DFT results

Q: What does hybrid DFT (HSE06) give for orthorhombic YTeI (Pmmn)?
A: The calculated least direct gap is 2.04 eV.

Task: estimate the r2SCAN+U+rVV10 result for ZnFeO2 (Fdd2).
Answer: calculated least direct gap 0.58 eV

Q: What does hybrid DFT (HSE06) give for Tm2S3 (R-3c) (remark: 4f levels left out)?
A: The calculated least direct gap is 3.79 eV.

Task: estimate the hybrid DFT (HSE06) result for monoclinic TlPbO2Cl (P21/m).
Answer: calculated least direct gap 2.35 eV, density 6.65 g/cm³ and energy above competing phases 28 meV/atom

Task: estimate the hybrid DFT (HSE06) result for monoclinic Bi2O2(SeO3) (Cc).
Answer: calculated least direct gap 4.24 eV

Q: What does r2SCAN+U give for orthorhombic Cs5CuNi2O8 (Immm)?
A: The calculated least direct gap is 1.04 eV.

Task: estimate the hybrid DFT (HSE06) result for CsRb2As (P-3m1).
Answer: calculated least direct gap 0.70 eV

Q: What does hybrid DFT (HSE06) give for triclinic VBr3 (P-1)?
A: The calculated least direct gap is 2.30 eV and the density is 3.72 g/cm³.
When VBr3 (R-3) is measured, the density is 4.41 g/cm³ (X-ray density).

Q: What does hybrid DFT (HSE06) give for orthorhombic Ca2AgBiS4 (Cmmm)?
A: The calculated least direct gap is 2.55 eV.

Q: What does hybrid DFT (HSE06) give for orthorhombic La2Se2S (Pnma)?
A: The calculated least direct gap is 1.44 eV and the density is 5.71 g/cm³.

Task: estimate the r2SCAN+rVV10 result for Cu3NbS4 (I-42m).
Answer: calculated least direct gap 1.60 eV

Q: What does DFT (r2SCAN) give for Cs2NaCmCl6 (Fm-3m)?
A: The calculated least direct gap is 4.61 eV.

Task: estimate the DFT (PBE) result for hexagonal NaCaSbO3 (P63).
Answer: calculated least direct gap 2.96 eV

Task: estimate the hybrid DFT (HSE06) result for orthorhombic Ba2Pb (Pnma).
Answer: calculated least direct gap 0.38 eV

Q: What does DFT (r2SCAN) give for monoclinic La3RuO4N2 (Pc)?
A: The calculated least direct gap is 0.96 eV.

Q: What does hybrid DFT (HSE06) give for LiAsN2 (Pna21)?
A: The calculated least direct gap is 5.16 eV.

Q: What does hybrid DFT (HSE06) give for trirutile-type Bi2MgO6?
A: The calculated least direct gap is 1.04 eV.
Experimentally, it has an optical gap of 1.61 eV (diffuse reflectance).

Q: What does hybrid DFT (HSE06) give for orthorhombic LaWN3 (Pna21)?
A: The calculated least direct gap is 1.37 eV.
Experimentally, LaWN3 (R3c) has a smallest direct gap of 2.2 eV (powder).

Task: estimate the hybrid DFT (HSE06) result for trigonal Sb2Te2S (P-3m1).
Answer: calculated least direct gap 0.51 eV

Task: estimate the r2SCAN+U result for monoclinic Mn3ReO6 (P21/c).
Answer: calculated least direct gap 0.62 eV

Q: What does r2SCAN+rVV10 give for orthorhombic CrNbO4 (Pnc2)?
A: The calculated least direct gap is 1.94 eV.
Experimentally, CrNbO4 (alloy, P42/mnm) has a band gap of 2.39 eV (UV-vis diffuse reflectance).

Task: estimate the DFT (PBE) result for trigonal CsBaLuI6 (P312).
Answer: calculated least direct gap 3.84 eV

Q: What does hybrid DFT (HSE06) give for hexagonal CaAgP (P63/mmc)?
A: The calculated least direct gap is 0.84 eV, the density is 4.71 g/cm³ and the energy above competing phases is 31 meV/atom.

Q: What does hybrid DFT (HSE06) give for Cs2BaCaCl6 (Fm-3m)?
A: The calculated least direct gap is 6.26 eV, the density is 2.92 g/cm³ and the energy above competing phases is 39 meV/atom.

Q: What does hybrid DFT (HSE06) give for trigonal Cr2WO6 (P-31m)?
A: The calculated least direct gap is 3.01 eV.

Q: What does r2SCAN+U give for Pb7Mn2O11 (R3)?
A: The calculated least direct gap is 0.99 eV.

Q: What does hybrid DFT (HSE06) give for orthorhombic BaSrOI2 (Ima2)?
A: The calculated least direct gap is 4.47 eV.

Q: What does hybrid DFT (HSE06) give for rhombohedral Na3WBr6 (R-3)?
A: The calculated least direct gap is 3.12 eV.

Q: What does r2SCAN+rVV10 give for trigonal Ca3Y2Th2Te10 (P-3m1) (spin polarisation off)?
A: The calculated least direct gap is 1.70 eV.

Task: estimate the hybrid DFT (HSE06) result for Mg5ZnP2N2 (I422).
Answer: calculated least direct gap 2.10 eV

Q: What does hybrid DFT (HSE06) give for orthorhombic BaSrHf2Te6 (Pmn21)?
A: The calculated least direct gap is 0.27 eV.

Task: estimate the hybrid DFT (HSE06) result for hexagonal KTe (P63/mmc).
Answer: calculated least direct gap 1.50 eV, density 3.24 g/cm³ and energy above competing phases -22 meV/atom